Computed values

Formula; Symmetry; Case; Method; Remark; Result; measured
In3AlSr4; Pm, No. 6; -; WC; -; V/N 34 Å^3/atom; -
NbNiP2; P6_3/mmc, No. 194; (10-10) slab, t_film = 11.6 Å; r2SCAN meta-GGA; -; calculated band gap 0.0 eV; -
Sn2Si5Ge7; P1; neutral Ge vacancy (site 7 of 7), 28-atom cell; HSE06 hybrid DFT; -; calculated highest occupied to lowest unoccupied eigenvalue gap 0.000 eV; -
GaNi2S3; Cc, No. 9; neutral Ga-on-Ni antisite defect (site 2 of 2), 36-atom supercell; rMS-RPBEl; -; density of states within about 0.4 eV of the Fermi energy 0.711 states/eV per atom; -
alpha-arsenic triselenide; -; As-site Hg (site 1 of 2), site fraction 1/16; rVV10; -; substitution energy E_sub 1.0 eV; -
BaLaAl2O6; Fm-3m; K substituting for La, 1 in 4; r2SCAN meta-GGA; -; substitution energy E_sub 8.6 eV; -
NiRu3ScY; R3m, No. 160; -; DFT (PBEsol); -; "density of states within about 0.4 eV of the Fermi energy 0.858 states/eV per atom; energy of mixing ΔE_mix (reference states: Sc2Ru3Ni and Y2Ru3Ni, both in space group R-3m) 10.32 meV atom⁻¹"; -
C54 titanium disilicide; -; Ti-site In, site fraction 1/12; r2SCAN meta-GGA; -; density of states within about 0.4 eV of the Fermi energy 0.346 states/eV per atom; -
WCo2Si2; I4/mmm, No. 139; -; DFT (PBEsol); -; lowest q = 0 optical phonon frequency ν_opt (minus sign if imaginary) 103.2 cm-1; -
MgTl2SiTe4; I-42m; neutral Si vacancy, 32-atom cell; AM05; -; "calculated largest eigenvalue gap in the neighborhood of the Fermi level 0.452 eV; calculated highest occupied to lowest unoccupied eigenvalue gap 0.452 eV"; -
YbCuAl2; C2/m; neutral Al-on-Yb antisite (20-fold site), 36-atom cell; HSE06 hybrid DFT; -; density of states within about 0.4 eV of the Fermi energy 0.343 states/eV per atom; -
SnTiSe4; P-3m1, No. 164; Sn-site Hf, site fraction 1/8; r2SCAN+D3(BJ); -; "unit cell dimension a 3.694 Å; unit-cell edge length c 24.53 Å; mean dopant–neighbour distance over the 6 closest atoms 2.663 Å; ΔV_atom/V_atom -0.164 %"; -
In3Se4; R-3m, No. 166; In-site Na (6-fold site), site fraction 1/12; SevenNet-0 (machine-learned potential); doubtful: it includes the strain energy of another functional's geometry; substitution energy E_sub -1.1 eV; -
RhLaAsO; P4/nmm, No. 129; As-site Si, site fraction 1/8; r2SCAN meta-GGA; -; "unit cell dimension a 4.094 Å; unit-cell edge length c 8.680 Å; mean dopant–neighbour distance over the 4 closest atoms 2.358 Å; ΔV_atom/V_atom -0.269 %"; -
Pb2BaC2O6F2; R-3m, No. 166; 2D sheet, thickness of 3 layers; SCAN; -; ionization potential 5.5 eV; -
molybdenum trioxide-II; P2_1/m, No. 11; Mo-site Cd, site fraction 1/8; rMS-RPBEl; -; "total magnetization of the cell 3.999 μ_B; largest local spin magnetic moment μ_spin 1.345 μ_B"; -
Ba4GeP; P4/mmm, No. 123; neutral missing Ba atom, 24-atom supercell; DFT (PBEsol); doubtful: the average over energy may be far from the value at the Fermi level itself, and can even change the other way; density of states within about 0.4 eV of the Fermi energy 0.589 states/eV per atom; -
CrRbSe2; R3m, No. 160; -; SCAN+rVV10; -; largest local spin magnetic moment μ_spin 3.135 μ_B; -
TiS3; P21/m; Y substituting for Ti, 1 in 8; r2SCAN meta-GGA; -; "calculated largest eigenvalue gap in the neighborhood of the Fermi level 0.665 eV; calculated highest occupied to lowest unoccupied eigenvalue gap 0.000 eV"; undoped TiS3 (P21/m): band gap 0.9 eV (77 K, photocurrent spectroscopy)
ZnCd4S4Te; Imm2, No. 44; (100) slab, t_film = 8.3 Å; DFT (PBEsol); -; E_surf 0.4 J/m²; -
A15 trichromium silicide; -; Cr-site Nb, site fraction 1/24; HSE06 hybrid DFT; -; density of states within about 0.4 eV of the Fermi energy 0.460 states/eV per atom; -
Ru6MoW; P-3m1, No. 164; (10-10) slab, t_film = 9.4 Å; r2SCAN meta-GGA; -; "mean nearest-neighbour (NN) spacing 2.619 Å; film thickness measured between the outermost atomic centers 7.736 Å; minimum interatomic distance 2.559 Å"; -
LiAlSe2; Pna21; (010) surface, 16.5 Å film; DFT (PBEsol); -; calculated band gap 2.9 eV; bulk LiAlSe2 (Pna21): band gap 3.6 eV (powder, optical band gap)
CdAgRbSe2; I-4m2, No. 119; -; sX-LDA; -; calculated band gap 1.4 eV; -
Ni2CaP4; Fddd, No. 70; (010) slab, t_film = 11.5 Å; HISS; -; electron work function 4.0 eV; -
Fe5Co3PdNi; P4mm; (110) surface, 7.6 Å film; HISS; doubtful; electron work function 4.5 eV; -
MgLu2B6; P6/mmm; -; TM; -; E_form -0.5 eV/atom; -
AgBrCl; Cm, No. 8; 2D sheet, layer number N = 1; r2SCAN+D3(BJ); doubtful; electron work function 6.5 eV; -
RhNbAs2; Pnma, No. 62; Rh-site Co, site fraction 1/8; r2SCAN+rVV10; -; density of states within about 0.4 eV of the Fermi energy 0.481 states/eV per atom; -
SnGe4S4Te; Cm, No. 8; neutral missing S atom (site 1 of 4), 30-atom supercell; r2SCAN-L; -; calculated highest occupied to lowest unoccupied eigenvalue gap 0.000 eV; -
Si10C9Br; Cm; far pair; HSE06 hybrid DFT; doubtful: it includes the strain energy of another functional's geometry; energy change ΔE on forming the pair from isolated defects -0.455 eV; -
Ti2CoSe4; C2/m, No. 12; (110) slab, t_film = 10.0 Å; r2SCAN meta-GGA; -; "density of states within about 0.2 eV of the Fermi energy 0.215 states/eV per atom; spin polarization near the Fermi level 50.72 %; largest local spin magnetic moment μ_spin 1.994 μ_B"; -